DFT results

Calculations on auricupride (AuCu3) with WC yield a mean atomic volume of 13 Å³ per atom. Experiment gives AuCu3 (Pm-3m) a volume of 13.08 Å³/atom (diffraction).
With SevenNet-0 (machine-learned potential), we obtain for TiMo2TaSi4 [Pmm2, #25] (+2.4% biaxial strain parallel to (100), zero out-of-plane strain) a ΔE vs. the undeformed cell of 27.25 meV atom⁻¹ and a mean in-plane stress σ∥ (positive = tensile) of 10.97 GPa.